DFT (LDA) predicts that bcc elemental tantalum has an atomic volume of 17.2 A^3/atom. As measured, it has a volume of 18.01 Å³/atom (diffraction).